## BaTiO3 (barium titanium oxide) (Amm2), +5.4% shear, axes [001] and [010]
HSE06 results
electron effective mass: 0.70 m_0
measured: unstrained BaTiO3 (phase not stated): electron mass = 10 m_e (smallest effective mass, slightly oxygen-deficient)

## CuAu-ordered GaInP2, +2.4% biaxial strain in (001), no Poisson relaxation
PBEsol results
electron effective mass: 0.06 m_0
measured: GaInP2 (alloy, F-43m): electron mass = 0.092 m_e (film, optically detected cyclotron resonance)

## Fe5Sn intermetallic (Cmmm), same cell size and shape as Fe5Ge
r2SCAN results
mean nearest-neighbour (NN) spacing: 2.450 Å
Sn-site bond length averaged over the 14 nearest neighbours: 2.701 Å

## trigonal BaSi2, (11-20) in-plane biaxial strain of +1.5%
PET-OMat-S (machine-learned potential) results
cell volume per atom: 26 A^3/atom
measured: unstrained BaSi2 (P-3m1): volume = 25.20 Å³/atom (diffraction)

## CuTaF6 (copper tantalum fluoride) (P4_2/mcm), same cell size and shape as NaTaF6
HSE06 results
calculated E_gap: 3.9 eV

## AgAuGa2Se4 (silver gold gallium selenide) (I-4), +2.25% [100] uniaxial strain
r2SCANh results
remark: doubtful: the step to a band edge, which was taken from another method's bands, may not hold here
calculated E_gap: 0.7 eV

## MoReTe4 (Pmmn)
rev-vdW-DF2 results
cell volume per atom: 26 A^3/atom

## ramsdellite TiO2
PBEsol results
cell volume per atom: 11 A^3/atom
measured: volume = 11.43 Å³/atom (diffraction)

## SrSnF6 (strontium tin fluoride) (R-3m)
r2SCAN results
remark: without LO-TO splitting
highest-frequency Γ mode without LO–TO splitting: 601 cm⁻¹

## BiAs2InSe2Te4 (Pm), +3% biaxial strain in (001), no Poisson relaxation
HSE06 results
calculated E_gap: 0.6 eV

## MnCo3Al2 intermetallic (P4/mmm)
OFR2 results
magnetization M: 0.7 μB/atom

## SnPbGe2 (tin lead germanide) (Pmc2_1)
AM05 results
DOS near EF (about ±0.4 eV): 0.141 states/eV per atom